Computed values

| Formula | Space group | experiment | Method | Result |
|---|---|---|---|---|
| HgZn2Te3 | Cc | - | Boltzmann equation in r²SCAN | share of the lattice thermal conductivity that is tunnelling between modes at 300 K by the Boltzmann equation in r2SCAN 5.81 %; ratio of the best direction's lattice thermal conductivity to the worst's at 300 K by the Boltzmann equation in r2SCAN 1.30; lattice thermal conductivity in its worst direction at 300 K by the Boltzmann equation in r2SCAN 1.52 W/(m K); mean width of the phonons, as a share of their frequency, at 300 K by the Boltzmann equation in r2SCAN 2.34 %; mean lattice thermal conductivity in r2SCAN at 300 K 1.76 W/(m K) |
| InGeSe | R-3m, #166 | - | Boltzmann equation in r²SCAN+rVV10 | share of the lattice thermal conductivity that is tunnelling between modes at 300 K by the Boltzmann equation in r2SCAN 0.00 %; ratio of the lattice thermal conductivity in r2SCAN with dispersion forces at 300 K in the best direction to that in the worst 8.4; lattice thermal conductivity in its worst direction at 300 K by the Boltzmann equation in r2SCAN 1.93 W/(m K); mean width of the phonons, as a share of their frequency, in r2SCAN with dispersion forces at 300 K 0.6 %; mean lattice thermal conductivity at 300 K by the Boltzmann equation in r2SCAN 11.46 W/(m K) |
| Mg2ScCr3Se8 | R-3m, #166 | - | Boltzmann equation in r²SCAN | share of the lattice thermal conductivity that is tunnelling between modes at 300 K by the Boltzmann equation in r2SCAN 1.97 %; mean width of the phonons, as a share of their frequency, at 300 K by the Boltzmann equation in r2SCAN 0.74 % |
| HfMo2O8 | C2/m, #12 | - | Boltzmann equation in r²SCAN+rVV10 | share of the lattice thermal conductivity that is tunnelling between modes at 300 K by the Boltzmann equation in r2SCAN 17.25 %; ratio of the best direction's lattice thermal conductivity to the worst's at 300 K by the Boltzmann equation in r2SCAN 2.00; lattice thermal conductivity in its worst direction at 300 K by the Boltzmann equation in r2SCAN 1.53 W/(m K); mean width of the phonons, as a share of their frequency, at 300 K by the Boltzmann equation in r2SCAN 4.39 %; mean lattice thermal conductivity in r2SCAN with dispersion forces at 300 K 2.25 W/(m K) |
| ZnAlAsSe | R3m, #160 | - | Boltzmann equation in r²SCAN | share of the lattice thermal conductivity that is tunnelling between modes at 300 K by the Boltzmann equation in r2SCAN 0.32 %; ratio of the best direction's lattice thermal conductivity to the worst's at 300 K by the Boltzmann equation in r2SCAN 1.21; lattice thermal conductivity in its worst direction at 300 K by the Boltzmann equation in r2SCAN 15.99 W/(m K); mean width of the phonons, as a share of their frequency, at 300 K by the Boltzmann equation in r2SCAN 0.67 %; mean lattice thermal conductivity in r2SCAN at 300 K 18.2 W/(m K) |
| Cd2Sn2Bi3P | C2, #5 | - | Boltzmann equation in r²SCAN+rVV10 | share of the lattice thermal conductivity that is tunnelling between modes at 300 K by the Boltzmann equation in r2SCAN 6.58 %; mean width of the phonons, as a share of their frequency, at 300 K by the Boltzmann equation in r2SCAN 3.17 % |
| KLiZnS2 | I-4m2 | - | Boltzmann equation in r²SCAN+rVV10 | share of the lattice thermal conductivity that is tunnelling between modes at 300 K by the Boltzmann equation in r2SCAN 2.85 %; ratio of the best direction's lattice thermal conductivity to the worst's at 300 K by the Boltzmann equation in r2SCAN 2.46; lattice thermal conductivity in its worst direction at 300 K by the Boltzmann equation in r2SCAN 1.75 W/(m K); mean width of the phonons, as a share of their frequency, at 300 K by the Boltzmann equation in r2SCAN 1.94 %; mean lattice thermal conductivity at 300 K by the Boltzmann equation in r2SCAN 3.46 W/(m K); mean lattice thermal conductivity in r2SCAN with dispersion forces at 300 K in grains of 50 nm 2.2 W/(m K) |
| LiInSi2O6 clinopyroxene | - | - | Boltzmann equation in r²SCAN | share of the lattice thermal conductivity that is tunnelling between modes at 300 K by the Boltzmann equation in r2SCAN 5.99 %; ratio of the best direction's lattice thermal conductivity to the worst's at 300 K by the Boltzmann equation in r2SCAN 1.98; lattice thermal conductivity in r2SCAN at 300 K in the worst direction 5.60 W/(m K); mean width of the phonons, as a share of their frequency, at 300 K by the Boltzmann equation in r2SCAN 1.90 %; mean lattice thermal conductivity at 300 K by the Boltzmann equation in r2SCAN 7.74 W/(m K) |
| Sn3Te4 | R-3m, #166 | - | Boltzmann equation in r²SCAN+rVV10 | share of the lattice thermal conductivity that is tunnelling between modes at 300 K by the Boltzmann equation in r2SCAN 5.50 %; mean width of the phonons, as a share of their frequency, in r2SCAN with dispersion forces at 300 K 1.9 % |
| foordite SnNb2O6 | - | - | Boltzmann equation in r²SCAN | share of the lattice thermal conductivity that is tunnelling between modes at 300 K by the Boltzmann equation in r2SCAN 23.71 %; ratio of the best direction's lattice thermal conductivity to the worst's at 300 K by the Boltzmann equation in r2SCAN 1.71; lattice thermal conductivity in r2SCAN at 300 K in the worst direction 1.86 W/(m K); mean width of the phonons, as a share of their frequency, at 300 K by the Boltzmann equation in r2SCAN 4.02 %; mean lattice thermal conductivity at 300 K by the Boltzmann equation in r2SCAN 2.46 W/(m K) |
| rhombohedral LaAlO3 | - | thermal conductivity 11.5 W/(m K) (295 K, dc heated bar) | Boltzmann equation in r²SCAN | share of the lattice thermal conductivity that is tunnelling between modes at 300 K by the Boltzmann equation in r2SCAN 8.00 %; ratio of the best direction's lattice thermal conductivity to the worst's at 300 K by the Boltzmann equation in r2SCAN 1.25; lattice thermal conductivity in its worst direction at 300 K by the Boltzmann equation in r2SCAN 9.01 W/(m K); mean width of the phonons, as a share of their frequency, in r2SCAN at 300 K 2.1 %; mean lattice thermal conductivity at 300 K by the Boltzmann equation in r2SCAN 9.76 W/(m K) |
| Y9Ga5S21 | R3 | - | Boltzmann equation in r²SCAN | share of the lattice thermal conductivity that is tunnelling between modes at 300 K by the Boltzmann equation in r2SCAN 66.44 %; ratio of the best direction's lattice thermal conductivity to the worst's at 300 K by the Boltzmann equation in r2SCAN 1.00; lattice thermal conductivity in its worst direction at 300 K by the Boltzmann equation in r2SCAN 0.59 W/(m K); mean width of the phonons, as a share of their frequency, at 300 K by the Boltzmann equation in r2SCAN 4.67 %; mean lattice thermal conductivity in r2SCAN at 300 K 0.59 W/(m K) |
| CaIn2O4 | Fd-3m, #227 | - | Boltzmann equation in r²SCAN | share of the lattice thermal conductivity that is tunnelling between modes at 300 K by the Boltzmann equation in r2SCAN 3.94 %; ratio of the best direction's lattice thermal conductivity to the worst's at 300 K by the Boltzmann equation in r2SCAN 1.00; lattice thermal conductivity in its worst direction at 300 K by the Boltzmann equation in r2SCAN 14.71 W/(m K); mean width of the phonons, as a share of their frequency, at 300 K by the Boltzmann equation in r2SCAN 1.55 %; mean lattice thermal conductivity at 300 K by the Boltzmann equation in r2SCAN 14.71 W/(m K) |
| Cu2Ga2TeSe3 | C2, #5 | - | Boltzmann equation in r²SCAN | share of the lattice thermal conductivity that is tunnelling between modes at 300 K by the Boltzmann equation in r2SCAN 1.51 %; ratio of the best direction's lattice thermal conductivity to the worst's at 300 K by the Boltzmann equation in r2SCAN 1.17; lattice thermal conductivity in its worst direction at 300 K by the Boltzmann equation in r2SCAN 6.50 W/(m K); mean width of the phonons, as a share of their frequency, at 300 K by the Boltzmann equation in r2SCAN 1.71 %; mean lattice thermal conductivity at 300 K by the Boltzmann equation in r2SCAN 7.05 W/(m K) |
| Mg2TeSe | R3m | - | Boltzmann equation in r²SCAN+rVV10 | share of the lattice thermal conductivity that is tunnelling between modes at 300 K by the Boltzmann equation in r2SCAN 0.51 %; ratio of the best direction's lattice thermal conductivity to the worst's at 300 K by the Boltzmann equation in r2SCAN 1.25; lattice thermal conductivity in its worst direction at 300 K by the Boltzmann equation in r2SCAN 10.34 W/(m K); mean width of the phonons, as a share of their frequency, at 300 K by the Boltzmann equation in r2SCAN 0.85 %; mean lattice thermal conductivity in r2SCAN with dispersion forces at 300 K 12.1 W/(m K) |
| ordered Mg0.5Hg0.5Te | R3m, #160 | - | Boltzmann equation in r²SCAN+rVV10 | share of the lattice thermal conductivity that is tunnelling between modes at 300 K by the Boltzmann equation in r2SCAN 5.48 %; ratio of the best direction's lattice thermal conductivity to the worst's at 300 K by the Boltzmann equation in r2SCAN 1.57; lattice thermal conductivity in its worst direction at 300 K by the Boltzmann equation in r2SCAN 1.13 W/(m K); mean width of the phonons, as a share of their frequency, at 300 K by the Boltzmann equation in r2SCAN 5.80 %; mean lattice thermal conductivity at 300 K by the Boltzmann equation in r2SCAN 1.56 W/(m K) |
| ordered Cd0.25Zn0.75Se | P-43m, #215 | - | Boltzmann equation in r²SCAN | share of the lattice thermal conductivity that is tunnelling between modes at 300 K by the Boltzmann equation in r2SCAN 1.85 %; ratio of the best direction's lattice thermal conductivity to the worst's at 300 K by the Boltzmann equation in r2SCAN 1.00; lattice thermal conductivity in its worst direction at 300 K by the Boltzmann equation in r2SCAN 8.34 W/(m K); mean width of the phonons, as a share of their frequency, at 300 K by the Boltzmann equation in r2SCAN 1.32 %; mean lattice thermal conductivity at 300 K by the Boltzmann equation in r2SCAN 8.34 W/(m K); mean lattice thermal conductivity in r2SCAN at 300 K in grains of 20 nm 2.2 W/(m K) |
| hexagonal La2O2S | P-3m1, #164 | thermal conductivity 0.05 W/(cm K) (hexagonal, single crystal) | Boltzmann equation in r²SCAN | share of the lattice thermal conductivity that is tunnelling between modes at 300 K by the Boltzmann equation in r2SCAN 1.21 %; ratio of the best direction's lattice thermal conductivity to the worst's at 300 K by the Boltzmann equation in r2SCAN 1.36; lattice thermal conductivity in its worst direction at 300 K by the Boltzmann equation in r2SCAN 8.61 W/(m K); mean width of the phonons, as a share of their frequency, at 300 K by the Boltzmann equation in r2SCAN 1.70 %; mean lattice thermal conductivity at 300 K by the Boltzmann equation in r2SCAN 10.66 W/(m K) |
| B6P | R-3m, #166 | thermal conductivity 0.38 W/(cm K) (polycrystal, 298 K, impure oligocrystalline sample) | Boltzmann equation in r²SCAN | share of the lattice thermal conductivity that is tunnelling between modes at 300 K by the Boltzmann equation in r2SCAN 0.12 %; ratio of the best direction's lattice thermal conductivity to the worst's at 300 K by the Boltzmann equation in r2SCAN 1.11; lattice thermal conductivity in its worst direction at 300 K by the Boltzmann equation in r2SCAN 188.66 W/(m K); mean width of the phonons, as a share of their frequency, at 300 K by the Boltzmann equation in r2SCAN 0.14 %; mean lattice thermal conductivity in r2SCAN at 300 K 202.42 W/(m K) |
| LaAgO2 | R-3m | - | Boltzmann equation in r²SCAN | share of the lattice thermal conductivity that is tunnelling between modes at 300 K by the Boltzmann equation in r2SCAN 1.33 %; ratio of the best direction's lattice thermal conductivity to the worst's at 300 K by the Boltzmann equation in r2SCAN 1.19; lattice thermal conductivity in its worst direction at 300 K by the Boltzmann equation in r2SCAN 7.95 W/(m K); mean width of the phonons, as a share of their frequency, at 300 K by the Boltzmann equation in r2SCAN 2.65 %; mean lattice thermal conductivity at 300 K by the Boltzmann equation in r2SCAN 8.45 W/(m K); mean lattice thermal conductivity in r2SCAN at 300 K in grains of 20 nm 3.32 W/(m K) |
| Bi3InTe6 | R3m, #160 | - | Boltzmann equation in r²SCAN+rVV10 | share of the lattice thermal conductivity that is tunnelling between modes at 300 K by the Boltzmann equation in r2SCAN 17.56 %; mean width of the phonons, as a share of their frequency, in r2SCAN with dispersion forces at 300 K 4.6 %; mean lattice thermal conductivity at 300 K by the Boltzmann equation in r2SCAN 0.75 W/(m K) |
| stannite-type Cu2ZnGeS4 | - | - | Boltzmann equation in r²SCAN | share of the lattice thermal conductivity that is tunnelling between modes at 300 K by the Boltzmann equation in r2SCAN 1.78 %; ratio of the best direction's lattice thermal conductivity to the worst's at 300 K by the Boltzmann equation in r2SCAN 1.15; lattice thermal conductivity in its worst direction at 300 K by the Boltzmann equation in r2SCAN 8.39 W/(m K); mean width of the phonons, as a share of their frequency, in r2SCAN at 300 K 2.4 %; mean lattice thermal conductivity at 300 K by the Boltzmann equation in r2SCAN 9.20 W/(m K) |
| Na3BP2 | P2_1/c, #14 | - | Boltzmann equation in r²SCAN | share of the lattice thermal conductivity that is tunnelling between modes at 300 K by the Boltzmann equation in r2SCAN 36.23 %; ratio of the best direction's lattice thermal conductivity to the worst's at 300 K by the Boltzmann equation in r2SCAN 1.37; lattice thermal conductivity in its worst direction at 300 K by the Boltzmann equation in r2SCAN 0.87 W/(m K); mean width of the phonons, as a share of their frequency, at 300 K by the Boltzmann equation in r2SCAN 5.56 %; mean lattice thermal conductivity in r2SCAN at 300 K 0.996 W/(m K) |
| MgSn2O5 | Cmcm, #63 | - | Boltzmann equation in r²SCAN | share of the lattice thermal conductivity that is tunnelling between modes at 300 K by the Boltzmann equation in r2SCAN 3.15 %; ratio of the best direction's lattice thermal conductivity to the worst's at 300 K by the Boltzmann equation in r2SCAN 1.17; lattice thermal conductivity in its worst direction at 300 K by the Boltzmann equation in r2SCAN 10.02 W/(m K); mean width of the phonons, as a share of their frequency, in r2SCAN at 300 K 2.3 %; mean lattice thermal conductivity in r2SCAN at 300 K 11.07 W/(m K) |
| AlS | P63/mmc | - | Boltzmann equation in r²SCAN+rVV10 | share of the lattice thermal conductivity that is tunnelling between modes at 300 K by the Boltzmann equation in r2SCAN 0.15 %; ratio of the best direction's lattice thermal conductivity to the worst's at 300 K by the Boltzmann equation in r2SCAN 18.85; lattice thermal conductivity in its worst direction at 300 K by the Boltzmann equation in r2SCAN 3.04 W/(m K); mean width of the phonons, as a share of their frequency, at 300 K by the Boltzmann equation in r2SCAN 0.58 %; mean lattice thermal conductivity at 300 K by the Boltzmann equation in r2SCAN 39.21 W/(m K) |
| Ce5Hf2O12 | C2/m | - | Boltzmann equation in r²SCAN | share of the lattice thermal conductivity that is tunnelling between modes at 300 K by the Boltzmann equation in r2SCAN 9.17 %; mean width of the phonons, as a share of their frequency, at 300 K by the Boltzmann equation in r2SCAN 2.32 % |
| wolframite-type ZnWO4 | - | thermal conductivity 4.76 W/(m K) (along a, 300 K, steady-state longitudinal heat flow) | Boltzmann equation in r²SCAN | share of the lattice thermal conductivity that is tunnelling between modes at 300 K by the Boltzmann equation in r2SCAN 8.38 %; ratio of the best direction's lattice thermal conductivity to the worst's at 300 K by the Boltzmann equation in r2SCAN 2.47; lattice thermal conductivity in its worst direction at 300 K by the Boltzmann equation in r2SCAN 2.60 W/(m K); mean width of the phonons, as a share of their frequency, at 300 K by the Boltzmann equation in r2SCAN 2.50 %; mean lattice thermal conductivity at 300 K by the Boltzmann equation in r2SCAN 4.38 W/(m K) |
| Y4Ti3O12 | P1, #1 | - | Boltzmann equation in r²SCAN | share of the lattice thermal conductivity that is tunnelling between modes at 300 K by the Boltzmann equation in r2SCAN 15.59 %; ratio of the best direction's lattice thermal conductivity to the worst's at 300 K by the Boltzmann equation in r2SCAN 1.42; lattice thermal conductivity in its worst direction at 300 K by the Boltzmann equation in r2SCAN 3.54 W/(m K); mean width of the phonons, as a share of their frequency, at 300 K by the Boltzmann equation in r2SCAN 2.74 %; mean lattice thermal conductivity at 300 K by the Boltzmann equation in r2SCAN 4.36 W/(m K); mean lattice thermal conductivity in r2SCAN at 300 K in grains of 20 nm 2.16 W/(m K) |
| Li2ZnSiS4 | I-4, #82 | - | Boltzmann equation in r²SCAN+rVV10 | share of the lattice thermal conductivity that is tunnelling between modes at 300 K by the Boltzmann equation in r2SCAN 1.10 %; ratio of the best direction's lattice thermal conductivity to the worst's at 300 K by the Boltzmann equation in r2SCAN 1.24; lattice thermal conductivity in its worst direction at 300 K by the Boltzmann equation in r2SCAN 8.84 W/(m K); mean width of the phonons, as a share of their frequency, at 300 K by the Boltzmann equation in r2SCAN 1.28 %; mean lattice thermal conductivity in r2SCAN with dispersion forces at 300 K 9.54 W/(m K) |
| zinc-blende MgSe | F-43m, #216 | - | Boltzmann equation in r²SCAN | share of the lattice thermal conductivity that is tunnelling between modes at 300 K by the Boltzmann equation in r2SCAN 1.00 %; ratio of the best direction's lattice thermal conductivity to the worst's at 300 K by the Boltzmann equation in r2SCAN 1.00; lattice thermal conductivity in its worst direction at 300 K by the Boltzmann equation in r2SCAN 26.86 W/(m K); mean width of the phonons, as a share of their frequency, at 300 K by the Boltzmann equation in r2SCAN 0.70 %; mean lattice thermal conductivity in r2SCAN at 300 K 27.0 W/(m K) |
| MgZnSeS | P3m1, #156 | - | Boltzmann equation in r²SCAN | share of the lattice thermal conductivity that is tunnelling between modes at 300 K by the Boltzmann equation in r2SCAN 0.40 %; ratio of the best direction's lattice thermal conductivity to the worst's at 300 K by the Boltzmann equation in r2SCAN 1.38; lattice thermal conductivity in its worst direction at 300 K by the Boltzmann equation in r2SCAN 13.62 W/(m K); mean width of the phonons, as a share of their frequency, at 300 K by the Boltzmann equation in r2SCAN 1.03 %; mean lattice thermal conductivity in r2SCAN at 300 K 17.1 W/(m K) |
| AgZn2BO4 | I-42m, #121 | - | Boltzmann equation in r²SCAN | share of the lattice thermal conductivity that is tunnelling between modes at 300 K by the Boltzmann equation in r2SCAN 3.11 %; ratio of the best direction's lattice thermal conductivity to the worst's at 300 K by the Boltzmann equation in r2SCAN 1.38; lattice thermal conductivity in its worst direction at 300 K by the Boltzmann equation in r2SCAN 5.32 W/(m K); mean width of the phonons, as a share of their frequency, at 300 K by the Boltzmann equation in r2SCAN 1.99 %; mean lattice thermal conductivity in r2SCAN at 300 K 6.65 W/(m K) |